Within rVV10, WNbS2Se2 (space group P3m1, no. 156) is found to have an atomic volume of 20.7 A^3/atom. the tungsten molybdenum carbide WMo5C6 (space group P-6m2, no. 187) was studied in optB88-vdW, where its atomic volume equals 10.5 A^3/atom. Within HSE12s, InB3Sb2As2 (space group Amm2) is found to have an average DOS within approximately ±0.2 eV of the Fermi level of 0.140 states/eV per atom. Ba4Zn2BiAsSb2 (space group Pm) was studied in PET-MAD-S 1.6 (machine-learned potential), where its bulk modulus equals 32 GPa. Within PBEsol, Ca2SiSe5 (space group Cm, no. 8) is found to have an atomic volume of 25.5 A^3/atom. the nickel fluoride NiF3 (space group Pm-3m, no. 221) (on the lattice of TiF3) was studied in r2SCAN+rVV10, where its calculated band-gap energy equals 0.00 eV. Within vdW-DF3-opt2, the potassium silver telluride KAgTe (space group P-6m2, no. 187) (remark: without LO-TO splitting) is found to have a highest optical phonon frequency at Γ of 145 cm-1. Pb2Sn2SeS2Te (space group Cm, no. 8) was studied in r2SCAN+rVV10, where its formation enthalpy equals -0.52 eV per atom. TaPt2 intermetallic (space group Immm, no. 71) was studied in PBEsol (remark: without LO-TO splitting), where its highest optical phonon frequency at Γ equals 173 cm-1. Within PBEsol, the calcium arsenide CaAs2 (space group P21/m, no. 11) is found to have an atomic volume of 22.0 A^3/atom. Within r2SCAN, Ti2GaN (space group P63/mmc) is found to have an average DOS within approximately ±0.2 eV of the Fermi level of 0.404 states/eV per atom. Within EAM (force field), ZrNi3 intermetallic (space group Fmmm, no. 69) is found to have a maximum phonon frequency at Γ (simulation cell) of 322.3 cm-1. Within LDA (VWN), hcp Ni (space group P63/mmc) is found to have an average DOS within approximately ±0.2 eV of the Fermi level of 1.978 states/eV per atom, a ⟨vF⟩ of 2.011 10⁵ m/s, a spin polarisation near the Fermi level of -82.28 % and a largest atomic spin magnetic moment of 0.643 μB. As measured, Ni (Fm-3m) has an ordered moment of 0.62 μB (for Ni, neutron scattering). Within PET-OMAD-S (machine-learned potential), Cd2STe (space group Pmn21, no. 31) (at 0.5 GPa) (remark: without LO-TO splitting) is found to have a highest optical phonon frequency at Γ of 274 cm-1. the barium zinc sulfide BaZnS2 (space group R-3m, no. 166) was studied in evGW0@r2SCAN, where its calculated direct gap Eg,dir equals 5.319 eV. VCo3Zn2 intermetallic (space group P4/mmm, no. 123) was studied in LDA, where its atomic volume equals 11.0 A^3/atom. the silver copper chloride Ag3CuCl4 (space group I-42m, no. 121) (+3.6% biaxial strain in the (100) plane) was studied in DD-r2SCANH, where its calculated band-gap energy equals 3.06 eV. NSe2O (space group P-1, no. 2) (at 2 GPa) was studied in HSE06+D3(BJ) (remark: without LO-TO splitting), where its highest optical phonon frequency at Γ equals 906 cm-1. Ga3AlPAs3 (space group R3m, no. 160) (at 2 GPa) was studied in PBEsol (remark: without LO-TO splitting), where its highest optical phonon frequency at Γ equals 387 cm-1. BaScSn (space group P4/nmm) was studied in r2SCAN, where its ρλ along the c-axis equals 24.56 10⁻¹⁶ Ω m². Within PBEsol, MgIr2Sn2 intermetallic (space group P-3m1, no. 164) is found to have an average DOS within approximately ±0.2 eV of the Fermi level of 0.403 states/eV per atom, a GH of 57.10 GPa, an isotropic Young's modulus in the Voigt–Reuss–Hill (VRH) scheme of 150.7 GPa, a single-crystal elastic constant C11 of 198.5 GPa, a single-crystal elastic constant C12 of 99.19 GPa and a single-crystal elastic constant C13 of 95.38 GPa. Within LDA, HfZrSiGeO8 (space group I-4m2, no. 119) (remark: doubtful) is found to have an electron band mass of 2.04 m_e. Si2Ge3C (space group Imm2) was studied in r2SCAN (remark: without LO-TO splitting), where its highest optical phonon frequency at Γ equals 651 cm-1. Within r2SCAN, Ge2Si (space group Imm2, no. 44) (-4.5% uniaxial strain along [001]) is found to have an E_strained − E_unstrained of 15.84 meV per atom and an axial stress under uniaxial loading (tensile positive) of -4.913 GPa.